Calculated properties

chalcopyrite CuGaS2; an optimally tuned hybrid (PBE-based); short-range HFX fraction αSR (tuned): 25.2 %; WF spread Ω for the orbital used to tune the hybrid: 3.10 Å²
TiBeSi (P63/mmc); PBEsol with the coupling to phonons; Sommerfeld coefficient: 1.97 mJ/(mol K²)
tetragonal SrPmAlO4 (I4mm); PBEsol, Reuss's bound at 300 K; PBEsol-calculated K_Reuss at 300 K: 155 GPa
Cs2LiAsO4 (Cmc21); HSE06; average volume per atom: 19 Å³/atom; vs experiment: volume = 18.69 Å³/atom (diffraction)
trigonal K2O (P-3m1); r2SCAN+rVV10; density ρ: 2.19 g/cm^3; E_coh per atom: 2.67 eV/atom; vs experiment: K2O (CaF2 type, Fm-3m): density = 2.32 g/cm³; K2O (Fm-3m): cohesive energy = 2.72 eV per atom (heats of formation)
orthorhombic KAcNb2O7 (Cmc2_1); r²SCAN; average volume per atom: 14 Å³/atom
ilmenite NaSbO3 (R-3); HSE06; average volume per atom: 13 Å³/atom; vs experiment: volume = 12.92 Å³/atom (diffraction)
CaHgBr4 (C2/m); HSE06; computed Eg (direct): 3.04 eV
tetragonal LiMgIn5 (P4/mmm); r²SCAN; formation enthalpy: -0.1 eV/atom
cubic La6YTh (Fm-3m); GGA-PBEsol; Allen–Dynes logarithmic average frequency: 7.4 meV; intrinsic London penetration depth: 90 nm; intrinsic coherence length ξ0: 11 nm; Fermi-surface variation of the superconducting energy gap Δ: 15 %; product λ⟨ω²⟩ of EPC constant and mean square phonon frequency: 107 meV²
BeCN2 (Pc); r²SCAN; density ρ: 2.20 g/cm^3; energy relative to competing phases: 5 meV per atom; E_coh per atom: 5.84 eV/atom
triclinic HgH2PO4 (P-1); HSE06+D3; computed E_gap: 4.6 eV